[mBEEF] WCo₂Al₃ (P4/mmm, tetragonal): volume per atom = 12 A^3/atom
[r²SCAN] ordered CuIn₀.₂₅Ga₀.₂₅Al₀.₅S₂ (Amm2, orthorhombic): volume per atom = 19 A^3/atom
[rev-vdW-DF2] silicon monoselenide (SiSe) (P6₃mc, hexagonal): volume per atom = 26 A^3/atom
[SevenNet-0 (machine-learned potential)] RuCo₂GeSi₂ (Amm2, orthorhombic), [001] axis strained uniaxially by -1%: volume per atom = 12 A^3/atom
[PET-OMAD-S (machine-learned potential)] SrCu₂O₂ (I4₁/amd, tetragonal), +0.5% isotropic strain within the (110) plane: volume per atom = 14 A^3/atom
[GGA-PBEsol] V₂GaSi (P6₃/mmc, hexagonal): volume per atom = 15 A^3/atom
[r²SCAN] Sr₃PbSn₂O₉ (P3̄m1, trigonal): volume per atom = 14 A^3/atom
[r²SCAN] PbB2ZrO6 (R-3): volume per atom = 12 A^3/atom
[WC] In2TiF6 (P-3m1), +1.6% uniaxial strain along [1-100]: volume per atom = 16 A^3/atom
[r2SCAN+D3(BJ)] C₇H₈N₄S (P2₁, monoclinic): volume per atom = 10 A^3/atom; vs experimental value: volume = 10.49 Å³/atom (296 K, diffraction)
[DFT-LDA] Ba₂IrO₄ (I4/mmm, tetragonal): volume per atom = 15 A^3/atom
[PBEsol+U] NaLuTe₂ (R3̄m, rhombohedral): volume per atom = 30 A^3/atom
[r²SCAN] Y₂Pt₆B (Fm3̄m, cubic): volume per atom = 16 A^3/atom
[r²SCAN] BaSrCaFeO₆ (I4̄m2, tetragonal): volume per atom = 13 A^3/atom
[HSE] yttrium fluoride (YF₃) (Pmmn, orthorhombic): volume per atom = 12 A^3/atom; vs experimental value: YF3 (Pnma): volume = 11.96 Å³/atom (diffraction)
[CHGNet 0.3.0 (machine-learned potential)] ordered Cd₀.₂₅Zn₀.₇₅O (P4̄m2, tetragonal), -1.5% isotropic strain within the (001) plane: volume per atom = 13 A^3/atom